BiLiSi2O6 (space group C2/c, #15) | r2SCAN | bulk modulus: 78 GPa
Fe5Ga3 (space group Cmmm) | r2SCAN | bulk modulus: 145 GPa
PtCd8Zn7Si16P32 (space group I-4) | r2SCAN | bulk modulus: 89 GPa
OsMg2Y3 (space group Cmmm, #65) | r2SCAN | bulk modulus: 57 GPa
O1-lithium titanium disulfide | r2SCAN | bulk modulus: 59 GPa
bcc cobalt metal | r2SCAN | bulk modulus: 209 GPa [lab value: Co (P63/mmc): bulk modulus 181.5 GPa]
SnTa8 (space group R-3, #148) | r2SCAN | bulk modulus: 188 GPa
NbInSrBaO6 (space group F-43m, #216) | r²SCAN+rVV10 | bulk modulus: 164 GPa
X2-lutetium monosilicate | r2SCAN | bulk modulus: 110 GPa [lab value: bulk modulus 113 GPa (polycrystal, 295 K, impulse excitation)]
Sr2BeO3 (space group Cmce) | r²SCAN+rVV10 | bulk modulus: 111 GPa
Al8Li31K8O32 (space group P1, #1) | r2SCAN | bulk modulus: 64 GPa
Al3Pd5 (space group I4/mmm, #139) | r2SCAN | bulk modulus: 173 GPa
Ni5Y (space group P6/mmm, #191) | r2SCAN | bulk modulus: 164 GPa
NdTlTe4 (space group P4/nbm, #125) | r²SCAN+rVV10 | bulk modulus: 35 GPa
Zr8Ge7MoO32 (space group I-4) | r2SCAN | bulk modulus: 226 GPa
AgNd5Te4 (space group I4/m, #87) | r2SCAN | bulk modulus: 60 GPa
Ga3Mg3N5 (space group P-1, #2) | r2SCAN | bulk modulus: 74 GPa
WLa3Si6O18 (space group P3, #143) | r2SCAN | bulk modulus: 75 GPa
Zr3CBi (space group Cmcm, #63) | r²SCAN+rVV10 | bulk modulus: 130 GPa
Y4In2O (space group P21/m) | r2SCAN | bulk modulus: 58 GPa
PtGaGe (space group F-43m) | r2SCAN | bulk modulus: 133 GPa
Rh4Sc5Ge10 (space group P4/mbm, #127) | r2SCAN | bulk modulus: 124 GPa
Re2Al (space group I4/mmm) | PBEsol | bulk modulus: 273 GPa
Zr6Co16Ge7 (space group Fm-3m) | r2SCAN | bulk modulus: 175 GPa
HgCu2SiTe2Se2 (space group C2, #5) | r²SCAN+rVV10 | bulk modulus: 63 GPa
monoclinic digallium trisulfide (space group Cc, #9) | r2SCAN | bulk modulus: 39 GPa [lab value: bulk modulus 49 GPa (powder, high-pressure X-ray diffraction data of Lai et al.)]
2H-YCuO2 (space group P63/mmc) | r²SCAN+U+rVV10 | bulk modulus: 129 GPa
AgIn (space group Pnma) | r2SCAN | bulk modulus: 65 GPa
Gd2ZrO5 (space group C2/c) | r2SCAN | bulk modulus: 156 GPa
MoTaN (space group P4/nmm, #129) | r²SCAN+rVV10 | bulk modulus: 330 GPa
AlMg2CuSe4 (space group I-4, #82) | r²SCAN+rVV10 | bulk modulus: 61 GPa
Ni2FeO5B (space group Pbam, #55) | r²SCAN+U | bulk modulus: 191 GPa